First-principles data

Bi4ZnMgO12 [Pm] | HSE03 | calculated band gap: 0.74 eV
Cd2Mg4SSe2Te3 [Cm] | HSE06@PBE | calculated band gap: 1.88 eV
Sr2H3I [P-3m1], (11-20) facet, film 4.2 angstroms in thickness | GGA-PBE | calculated band gap: 3.08 eV
ordered GaS0.5Se0.5 [P-6m2] | PBE+D3(BJ) | calculated band gap: 1.02 eV
InBAsP [Pmn2_1], (100) facet, film 5.5 angstroms in thickness | HSE06@PBE | calculated band gap: 0.88 eV
PbMgO2 [P4/nmm] | HSE06@PBE | calculated band gap: 2.85 eV
Cs2O [R-3m], (11-20) surface, 10.7 Å film | AM05 | calculated band gap: 0.94 eV [lab value: bulk Cs2O (R-3m): band gap = 2.0 eV]
GeI2 [R-3m] | rev-vdW-DF2 | calculated band gap: 1.90 eV [lab value: GeI2 (P-3m1): band gap = 2.59 eV (optical measurement)]
alpha-Al2O3 | HSE06@PBE | calculated band gap: 7.93 eV [lab value: band gap = 8.7 eV (hR10, ceramic, >99% purity)]
WMo2S6 [Cm] | HSE06@PBE | calculated band gap: 1.29 eV
Cd3In [R-3m] | GGA-PBEsol (remark: doubtful: it relaxed to a cell whose proportions differ from the given one's by over 8%) | calculated band gap: 0.00 eV
MoFeSi2, (001) surface slab, ≈9-Å-thick layer, indices in the ordered crystal's lattice basis | GGA-PBE | calculated band gap: 0.00 eV